With MACE-MPA-0 (machine-learned potential), we obtain for ordered Na0.25Li1.75O (space group R-3m) a formation enthalpy of -1.53 eV/atom.
With DFT-LDA, we obtain for GeSiN2O (space group Cm) (remark: doubtful) a mh* (harmonic average over directions) of 2.840 m0.
With r2SCAN meta-GGA, we obtain for HfZrTa2O8 (space group Pmmm) a volume of 12.3 Å^3/atom.
Calculations on MgCuAl4O8 (space group F-43m) (+1% uniaxial strain along [001]) with DFT (PBEsol) yield a net magnetic moment μ of 0.07 Bohr magnetons per atom.
Calculations on Ce3Ga (space group Pm-3m) with DFT (PBEsol) (remark: doubtful) yield a net magnetic moment μ of 0.22 Bohr magnetons per atom.
Calculations on SrBaZr2O6 (space group P4/mmm) (+2.25% shear strain between [001] and [100]) with PET-MAD-S 1.6 (machine-learned potential) yield an energy difference ΔE with respect to the unstrained lattice of 1.794 meV per atom and a shearing stress (τ) of 1.763 GPa.
Calculations on In5Sn (space group R32) with DFT-LDA (remark: without LO-TO splitting) yield an ω_max(Γ) of 119 cm-1.
Calculations on Mn6ZnInC2 (space group P4/mmm) with MACE-MPA-0 (machine-learned potential) yield a single-crystal elastic constant C44 of 82.88 GPa.
With DFT (PBE), we obtain for WC-type NbN (space group P-6m2) (on the lattice of WN) (remark: without LO-TO splitting) an ω_max(Γ) of 561 cm-1.
With revPBE, we obtain for Bi2Te3-type indium(III) telluride a DOS at the Fermi level of 0.234 states/eV per atom.
Calculations on LiInSn2O6 (space group Pmm2) (-1.5% biaxial strain parallel to (001)) with DFT (PBEsol) yield a volume of 13.6 Å^3/atom.
Calculations on BiSbO3 (space group R-3) with MACE-MPA-0 (machine-learned potential) yield a formation enthalpy of -1.36 eV/atom.
With PET-OMAD-S (machine-learned potential), we obtain for C15 ScAl2 (uniaxial strain ∥ [111]: -0.75%) a volume of 17.7 Å^3/atom.
Calculations on NiAs-type MoN (space group P63/mmc) with DFT-LDA yield a DOS within ~0.2 eV of EF of 0.465 states/eV per atom and an average Fermi velocity of 6.978 10⁵ m/s.
With r2SCAN+D3(BJ), we obtain for ordered WSe0.25Te1.75 (space group Pm) (+4.5% biaxial strain parallel to (001)) a volume of 26.3 Å^3/atom.
With PBE+D3(BJ), we obtain for gold(I) bromide (space group P4_2/ncm) a formation enthalpy of -0.17 eV/atom. When AuBr (P42/ncm) is measured, the formation enthalpy is -14 kJ/mol (powder, 298.15 K, evaluated thermochemical table).